N12 run on antimony(III) oxyfluoride in R-3m finished: average volume per atom = 15 A^3/atom [lab value: SbOF (Pnma): volume = 16.62 Å³/atom (diffraction)]
GFN1-xTB (tight binding) run on GaAlP2 in P-4m2 finished: average volume per atom = 22 A^3/atom
r2SCAN-L run on Nb3WO8 in Pm-3m, +1.6% uniaxial strain along [111] finished: average volume per atom = 10 A^3/atom
HSE06 run on Cu2HgSiSeS2Te in Cm finished: average volume per atom = 22 A^3/atom
PET-MAD-S 1.6 (machine-learned potential) run on Mo5Pt in Cmmm finished: average volume per atom = 16 A^3/atom
PBEsol run on InGaN2 in I-42d finished: average volume per atom = 13 A^3/atom
WC run on MgYPdSi2 in F222 finished: average volume per atom = 18 A^3/atom
PBEsol+D3(BJ) run on Sr3Lu4O9 in R3 finished: average volume per atom = 15 A^3/atom
r2SCAN+D3(BJ) run on Rb2Ag2ThO4 in C2/m finished: average volume per atom = 19 A^3/atom
optPBE-vdW run on CuAu-ordered AlGaN2 in P-4m2 finished: average volume per atom = 11 A^3/atom
vdW-DF3-opt1 run on CoPt2Al4 in R-3m finished: average volume per atom = 15 A^3/atom
r2SCAN+SOC run on ScSnTe in P4/nmm finished: average volume per atom = 25 A^3/atom